DFT results

Task: estimate the r²SCAN result for cobalt incorporated on the zinc sublattice (Co_Zn) in chalcopyrite zinc tin phosphide (space group I-42d) (dopant: Co, 25%).
Answer: unit-cell parameter a 5.625 Å, c-axis lattice parameter 11.26 Å, average distance from the impurity site to the 4 nearest atoms 2.299 Å and relative change in volume per atom -1.343 %

Q: What does r²SCAN give for lithium incorporated on the copper sublattice (Li_Cu) in Al2CuPt2FeTi2 (space group P-4m2) (site fraction 1/4)?
A: The unit-cell parameter a is 4.303 Å, the c-axis lattice parameter is 6.116 Å, the average distance from the impurity site to the 8 nearest atoms is 2.673 Å and the relative change in volume per atom is 0.094 %.

Q: What does PBEsol give for Gd substituting for Zr in AlB2-type ZrB2 (space group P6/mmm) (1 in 8)?
A: The unit-cell parameter a is 3.170 Å, the c-axis lattice parameter is 3.549 Å, the average distance from the impurity site to the 12 nearest atoms is 2.580 Å and the relative change in volume per atom is 2.195 %.

Task: estimate the r²SCAN result for ReFe9Ge8 (space group P-62m) (distant dopant pair).
Answer: unit-cell parameter a 8.579 Å, c-axis lattice parameter 8.364 Å and shortest Re–Re distance 4.182 Å

Task: estimate the r²SCAN result for ordered Cd0.75Zn0.25Se (space group Pm).
Answer: unit-cell parameter a 6.959 Å, cell length b 4.238 Å and c-axis lattice parameter 7.385 Å

Q: What does HSE06 give for Ge substituting for Ga in Ba3Ga3Si2TaO14 (space group P321) (1 in 6)?
A: The unit-cell parameter a is 8.484 Å, the c-axis lattice parameter is 5.275 Å, the average distance from the impurity site to the 4 nearest atoms is 1.895 Å and the relative change in volume per atom is 0.087 %.

Task: estimate the r²SCAN result for In6TeO12 (space group R-3).
Answer: unit-cell parameter a 9.489 Å and c-axis lattice parameter 9.033 Å
In experiments on it, a = 9.441, c = 8.994 Å (powder, cell quoted from ICSD 245526).

Q: What does r²SCAN give for S substituting for I in a sheet of Ca2MnI6 (1 in 24)?
A: The unit-cell parameter a is 7.570 Å, the thickness between the outermost atoms is 3.633 Å, the average distance from the impurity site to the 3 nearest atoms is 2.596 Å and the areal strain based on area per atom is -1.295 %.

Task: estimate the r²SCAN result for germanium incorporated on the bismuth sublattice (Ge_Bi) in Bi2SSe2 (space group C2/m) (site fraction 1/14).
Answer: unit-cell parameter a 7.130 Å, cell length b 12.53 Å, c-axis lattice parameter 4.057 Å, average distance from the impurity site to the 6 nearest atoms 2.712 Å and relative change in volume per atom -1.142 %

Task: estimate the HSE06 result for alpha-Rb2Te (space group Pnma).
Answer: unit-cell parameter a 9.160 Å, cell length b 5.577 Å, c-axis lattice parameter 11.04 Å, ρ 3.517 g cm⁻³, ⟨dNN⟩ 3.643 Å and shortest interatomic contact 3.580 Å
Experiment gives Rb2Te (phase not stated) a density of 3.62 g/cm³ (pycnometric).

Q: What does r²SCAN give for chlorine incorporated on the fluorine sublattice (Cl_F) in RbF2 (space group I4/mmm) (site fraction 1/16)?
A: The unit-cell parameter a is 3.918 Å, the c-axis lattice parameter is 7.689 Å, the mean nearest-neighbor distance dNN of the dopant site is 1.659 Å and the relative change in volume per atom is 5.215 %.

Q: What does r²SCAN give for Nb5Ta6 (space group C2/m)?
A: The unit-cell parameter a is 13.67 Å, the cell length b is 4.685 Å, the c-axis lattice parameter is 7.173 Å, the ρ is 12.97 g cm⁻³, the ⟨dNN⟩ is 2.824 Å and the β (conventional cell) is 120.2 °.

Q: What does r2SCAN+D3(BJ) give for iodine incorporated on the tellurium sublattice (I_Te) (site 1 of 3) in ordered MoSe1.25Te0.75 (space group P1) (site fraction 1/6)?
A: The unit-cell parameter a is 3.394 Å, the cell length b is 5.878 Å, the c-axis lattice parameter is 13.84 Å, the average distance from the impurity site to the 3 nearest atoms is 2.791 Å and the relative change in volume per atom is 0.235 %.

Q: What does r²SCAN give for rhenium incorporated on the molybdenum sublattice (Re_Mo) in Co12Mo2WTa (space group P-6m2) (site fraction 1/6)?
A: The unit-cell parameter a is 5.066 Å, the c-axis lattice parameter is 8.217 Å, the average distance from the impurity site to the 12 nearest atoms is 2.523 Å and the relative change in volume per atom is 0.141 %.

Q: What does r²SCAN give for palladium incorporated on the niobium sublattice (Pd_Nb) in A15 IrNb3 (site fraction 1/24)?
A: The unit-cell parameter a is 5.138 Å, the average distance from the impurity site to the 14 nearest atoms is 2.983 Å and the relative change in volume per atom is -0.718 %.

Task: estimate the r²SCAN result for Ti3Ir2Ga3 (space group P-62m).
Answer: unit-cell parameter a 7.004 Å and c-axis lattice parameter 2.962 Å